{"formula": "TiPtSi", "sg": "#62", "case": "(010) plane strained biaxially by +1%", "xc": "PET-MAD-S 1.6 (machine-learned potential)", "minimum optical phonon frequency ω_min at the Γ point (imaginary modes negative) [1/cm]": 70.93}
{"formula": "BaCaZr₂O₆", "sg": "#121", "xc": "HSE06@PBE", "calculated direct gap Eg,dir [eV]": 5.584}
{"formula": "BiSbSTe₂", "sg": "#160", "xc": "r2SCAN meta-GGA", "mh* (harmonic average over directions) [m_0]": 0.326}
{"formula": "Ta₃Nb₂C₅", "sg": "#166", "case": "ε = +2% along [11-20], all other strain components zero", "xc": "PET-OMat-S (machine-learned potential)", "strain energy [meV per atom]": 6.937, "uniaxial stress σ (positive in tension) [GPa]": 9.583}
{"formula": "PbGe₂SiO₈", "sg": "#5", "xc": "revTPSS", "calculated direct gap Eg,dir [eV]": 1.837}
{"formula": "WCo₂Si", "sg": "#225", "xc": "r2SCAN meta-GGA", "magnetic moment per atom [Bohr magnetons per atom]": 1.0}
{"formula": "Ga₃N₂P", "sg": "#156", "xc": "DFT (PBE)", "density of states within about 0.4 eV of the Fermi energy [states/eV per atom]": 0.055}
{"formula": "WMoS₃Se", "sg": "#156", "xc": "PBE+D3(BJ)", "atomic volume [Å^3/atom]": 18}
{"formula": "RhCu", "sg": "#187", "case": "(0001) plane strained biaxially by +2%", "xc": "DFT (PBEsol)", "density of states within about 0.2 eV of the Fermi energy [states/eV per atom]": 1.411, "⟨vF⟩ [10⁵ m/s]": 2.685, "spin polarisation of the electronic states near the Fermi level [%]": -15.88, "maximum atom-resolved spin moment [Bohr magnetons]": 0.262, "strain energy [meV per atom]": 12.09, "direction-averaged in-plane stress σip (positive for tension) [GPa]": 7.649}
{"formula": "Hg₄Cr₂As₃I₃", "sg": "#6", "case": "FM state", "xc": "DFT-LDA", "formation energy [eV atom⁻¹]": 0.0}
{"formula": "silicon", "experiment": "volume = 20.02 Å³/atom (diffraction)", "xc": "Tersoff (force field)", "atomic volume [Å^3/atom]": 20}
{"formula": "HfZrTi₂O₈", "sg": "#25", "case": "+3.6% axial strain in the [001] direction", "xc": "DFT (PBEsol)", "calculated band gap [eV]": 2.2}
{"formula": "In2BN3", "sg": "P63mc", "xc": "PET-OMat-S (machine-learned potential)", "minimum optical phonon frequency ω_min at the Γ point (imaginary modes negative) [1/cm]": -238.5}
{"formula": "MgZnO₂", "sg": "#115", "case": "(001) plane strained biaxially by -1.2%", "experiment": "Mg0.5Zn0.5O (alloy): band gap = 4.5 eV (film, metastable solid solution)", "xc": "HSE06@PBE", "calculated band gap [eV]": 3.6}
{"formula": "TiTaNbO6", "sg": "C2/m", "xc": "r2SCAN meta-GGA", "remark": "doubtful: it includes the strain energy of another functional's geometry", "formation energy [eV atom⁻¹]": -3.0}
{"formula": "MgHgZn₂O₄", "sg": "#156", "xc": "DFT (PBE)", "G_VRH [GPa]": 29.15, "Young's modulus (Voigt–Reuss–Hill average) [GPa]": 80.23, "C11 [GPa]": 143.5, "C12 [GPa]": 83.03, "C13 [GPa]": 83.40, "C33 [GPa]": 196.3}